Calculated properties

Formula; Symmetry; Case; Theory; Remark; Result; lab value
Al2Co2Ni2CuAg; Cmmm; -; TM; -; "DOS near E_F (about ±0.4 eV) 0.724 states/eV per atom; spin polarization near the Fermi level -51.12 %; maximum site-projected spin moment 0.970 Bohr magnetons"; -
Ta₂Mo₂C₃; No. 2; neutral vacant tantalum site (VTa), 28-atom host supercell; HSE06; -; DOS near E_F (about ±0.4 eV) 0.279 states/eV per atom; -
Ba₃Zn₄Si₄; No. 12; -; HSE12s; -; DOS near E_F (about ±0.4 eV) 0.240 states/eV per atom; -
BaAu₂GaGe; No. 119; indium on the gallium site (InGa), doped with 20% indium; PBEsol; -; DOS near E_F (about ±0.4 eV) 0.482 states/eV per atom; -
Pd₅AgSn₃; No. 193; -; PBEsol; -; DOS near E_F (about ±0.4 eV) 0.346 states/eV per atom; -
MgRhCu₂; No. 123; neutral vacant copper site (VCu), 32-atom host supercell; PBEsol; -; DOS near E_F (about ±0.4 eV) 0.547 states/eV per atom; -
V₅S₈; No. 12; -; optB88-vdW; -; "DOS near E_F (about ±0.4 eV) 0.676 states/eV per atom; spin polarization near the Fermi level 17.88 %; maximum site-projected spin moment 1.448 Bohr magnetons"; ordered moment 1.5 μB (for V, neutron diffraction)
Cu₃AsS₄; No. 215; fluorine on the sulfur site (FS), substitution level 1/16; r2SCAN; doubtful: the average over energy may be far from the value at the Fermi level itself, and can even change the other way; DOS near E_F (about ±0.4 eV) 0.339 states/eV per atom; -
Ag₂AlTe₃; No. 9; -; PBEsol; -; "DOS near E_F (about ±0.4 eV) 0.466 states/eV per atom; polycrystalline shear modulus in the Voigt-Reuss-Hill approximation 9.00 GPa; Young's modulus E in the Hill approximation 25.50 GPa; Hill-averaged Poisson ratio 0.416; polycrystalline longitudinal sound velocity 3.284 km s⁻¹; v_t (polycrystal) 1.247 km s⁻¹"; -
ZrCu₂Ga; No. 194; titanium on the zirconium site (TiZr), substitution level 1/8; PBEsol; -; DOS near E_F (about ±0.4 eV) 0.432 states/eV per atom; -
NpAl₂; No. 227; strontium on the neptunium site (SrNp), doped with 12.5% strontium; MGGAC; -; "DOS near E_F (about ±0.4 eV) 0.837 states/eV per atom; spin polarization near the Fermi level 33.16 %; net spin magnetization integrated over the cell 27.62 Bohr magnetons; maximum site-projected spin moment 3.983 Bohr magnetons"; -
Sr₂Pd₄GeBi₃; No. 115; neutral vacant bismuth site (VBi) (5-fold site), 30-atom host supercell; HSE12; -; DOS near E_F (about ±0.4 eV) 0.416 states/eV per atom; -